DFT results

Q: What does rev-vdW-DF2 give for CuTe5 (space group P-3m1)?
A: The volume is 27.6 Å³/atom.

Task: estimate the hybrid DFT (HSE06) result for Mg4GeO6 (space group R-3m).
Answer: volume 10.4 Å³/atom

Task: estimate the DFT (r2SCAN) result for LiLuSi (space group F4̄3m).
Answer: volume 18.6 Å³/atom

Task: estimate the DFT (r2SCAN) result for KTl₅O₃ (space group P31m).
Answer: volume 23.7 Å³/atom

Task: estimate the DFT (r2SCAN) result for TaAlSi (space group Fdd2).
Answer: volume 15.3 Å³/atom

Q: What does DFT (r2SCAN) give for LuCo₂Al₃ (space group P6/mmm)?
A: The volume is 15.2 Å³/atom.

Q: What does DFT (r2SCAN) give for HfTiV4 (space group R3m)?
A: The volume is 15.9 Å³/atom.

Task: estimate the hybrid DFT (HSE06) result for AlZrO₂N (space group P6₃/mmc).
Answer: volume 13.8 Å³/atom

Q: What does DFT (r2SCAN) give for BiSb3 (space group P21/m)?
A: The volume is 33.2 Å³/atom.

Task: estimate the DFT (r2SCAN) result for Y₂Sc₂Te₃Se₂S₂ (space group P2/m).
Answer: volume 29.6 Å³/atom

Task: estimate the DFT (r2SCAN) result for KY₂CCl₂ (space group P6₃/mmc).
Answer: volume 21.8 Å³/atom

Task: estimate the DFT (r2SCAN) result for Rh₂As (space group Fm3̄m).
Answer: volume 15.4 Å³/atom

Task: estimate the hybrid DFT (HSE06) result for Pd₃Pt₅Se₈ (space group Pmmm).
Answer: volume 21.7 Å³/atom

Task: estimate the DFT (r2SCAN) result for Al₂GeO₅ (space group Cmcm).
Answer: volume 9.8 Å³/atom

Task: estimate the r2SCAN+rVV10 result for Mg₂ZrN₂ (space group P3̄m1).
Answer: volume 13.6 Å³/atom

Q: What does DFT (r2SCAN) give for Fe₂Co (space group I4/mmm)?
A: The volume is 11.5 Å³/atom.

Task: estimate the hybrid DFT (HSE06) result for InGaAs₂ (space group I4̄2d).
Answer: volume 25.5 Å³/atom

Experimentally, PbMoO4 (I41/a) has a volume of 14.88 Å³/atom (diffraction).
Task: estimate the DFT (r2SCAN) result for wulfenite (PbMoO₄).
Answer: volume 15.0 Å³/atom

As measured, MnRh (Pm-3m) has a volume of 14.20 Å³/atom (diffraction).
Q: What does DFT (r2SCAN) give for CsCl-type MnRh?
A: The volume is 14.0 Å³/atom.

Task: estimate the DFT (r2SCAN) result for LiSr₄CeCd₄As₇ (space group R3m) (no spin).
Answer: volume 26.2 Å³/atom

Task: estimate the DFT (r2SCAN) result for Pd₄Au₃In (space group I4/mmm).
Answer: volume 16.4 Å³/atom

Q: What does DFT (r2SCAN) give for KHg₂F₅ (space group P2₁/c)?
A: The volume is 14.6 Å³/atom.

Q: What does r2SCAN+D4 give for PtAu3H2 (space group Cmcm)?
A: The volume is 13.1 Å³/atom.

In the lab, B2O3 (P3121) shows a volume of 9.05 Å³/atom (diffraction).
Task: estimate the r2SCAN+rVV10 result for B₂O₃-II.
Answer: volume 7.4 Å³/atom